Computed values

Crystal	Space group	System	measured	Functional	Remark	Mean electron effective mass [electron masses]
ordered Mg0.2Zn0.8O	#160	(0001) plane strained biaxially by +1.5%	-	LDA	-	0.15
tetragonal Mg2TiO4	-	(001) plane strained biaxially by -3%	-	r²SCAN	-	2.92
α-Sb2O3	-	(001) plane strained biaxially by +1%	-	rev-vdW-DF2	-	0.57
ordered Cd0.5Zn0.5S	#156	-	-	revPBE	-	0.16
α-Ga2O3	-	-	Ga2O3 (alpha (corundum, rhombohedral), R-3c): electron mass 0.297 m_e (film, in the basal plane, infrared ellipsometry)	PBE+D3(BJ)	-	0.21
ZrGeO4	#65	-	-	WC	-	0.36
RbO3Br	#160	in the unit cell of CsO3Br	-	PBEsol	-	0.88
CrO	P42/mmc	+1.6% biaxial strain in the (001) plane	-	SCAN	-	0.90
CaMgFeH6	#216	-	-	r²SCAN	-	0.98
pyrophanite (MnTiO3)	#148	+3.38% [1-100]/[11-20] shear strain	-	LDA	doubtful	2.35
LuTaO4	Pc	-	-	PBEsol	doubtful	1.71
ordered W0.5Mo0.5Se2	-	atomically thin sheet, ε_biax = -0.5% in plane	-	GLLB-SC	doubtful	0.68
InSbSe2Te	#160	-	-	LDA	doubtful: the gap is so narrow that the bands may be inverted	0.17
AlB7N8	#35	-	-	GFN1-xTB (tight binding)	doubtful	1.20
ordered Hg0.2Zn0.8Se0.8Te0.2	#44	(001) plane strained biaxially by +2.4%	-	PBEsol+D3	-	0.06
alpha-Bi2SeO5	#39	+1.5% strain applied along the [001] axis	-	optB88-vdW	-	0.59
Ge2STe	Cm	-	-	r²SCAN	-	0.24
ordered SrHf0.5Ti0.5O3	#83	(001) plane strained biaxially by +0.75%	-	PBE	-	0.71
ordered GaSe0.75S0.25	#156	-	-	vdW-DF	-	0.14
Y2ScAlO6	P-6m2	at 3 GPa	-	PBEsol	-	0.86
Rb2Co3S4	#69	-	-	PBEsol	doubtful	3.20
Ge5SnN8	Pm	-	-	r²SCAN	-	0.21
Cu2InAlO4	P-6m2	at 4 GPa	-	PBE+D3	doubtful: the differences between the cells may be largely numerical noise or rounding	0.61
Ga3Al3P5As	#25	-0.5% strain applied along the [100] axis	-	PBE	doubtful	0.19
GaAl2BN4	#6	-	-	revPBE+D3(BJ)	-	0.31
SnSSe	Cc	-	-	r²SCAN	-	0.32
CdS	#186	(10-10) plane strained biaxially by +1.5%	unstrained CdS (wurtzite, zincblende): electron mass 0.21 m_e (300 K)	PBEsol	-	0.11
corundum-type Rh2O3	-	-	-	r2SCAN+D3(BJ)	-	2.77
β-NaFeO2-type MgSiN2	-	+3% strain applied along the [100] axis	-	PBEsol	-	0.35
BaH2GeO4	#122	pressure: 6 GPa	-	r²SCAN	-	0.43
alpha-Si3N4	-	(11-20)-plane biaxial strain: +3%, cell clamped out of plane	Si3N4 (amorphous): electron mass 0.5 m_e (film, approximate value)	GFN1-xTB (tight binding)	-	0.95
LiAg7O4	#12	-	-	PBEsol	-	1.45